Task: estimate the PET-OMat-S+D3(BJ) (machine-learned potential) result for the (110) surface of thortveitite-type In2Ge2O7 [C2/m] (10.6 Å film).
Answer: surface energy σ 1.0 J m-2

Q: What does PBEsol give for Rb4Au7Sn2 [R-3m]?
A: The average volume per atom is 30 Å^3/atom.
Experiment gives it a volume of 29.88 Å³/atom (diffraction).

Task: estimate the HSE06@PBE result for ordered Zn₀.₅Cd₀.₅Ge₀.₅Si₀.₅O₃ [R3, rhombohedral].
Answer: calculated energy gap 4.2 eV

Task: estimate the rSCAN result for the (100) surface of GeSi3 [Fmm2] (11.7 Å film, hydrogen-capped).
Answer: ionization potential (IP) 4.7 eV

Task: estimate the PBE result for the (112̄0) surface of hcp ruthenium [P6₃/mmc, hexagonal] (6.8 Å thin film).
Answer: mean NN distance 2.586 Å, vertical distance between the film's topmost and bottommost nuclei 5.214 Å and shortest interatomic distance d_min 2.578 Å

Task: estimate the SCAN result for the (100) surface of CsCNO [Pnma] (11.7 Å film) (remark: doubtful: it includes the strain energy of another functional's geometry).
Answer: surface energy σ 0.1 J m-2

Task: estimate the PBE+D3(BJ) result for the (101̄0) surface of wurtzite aluminum phosphide [P6₃mc, hexagonal] (6.6 Å thin film).
Answer: ionization potential (IP) 5.6 eV

Task: estimate the r2SCAN result for the (1 1 0) surface of AuGaAl [P4mm, tetragonal] (12.9 Å thin film).
Answer: calculated energy gap 0.0 eV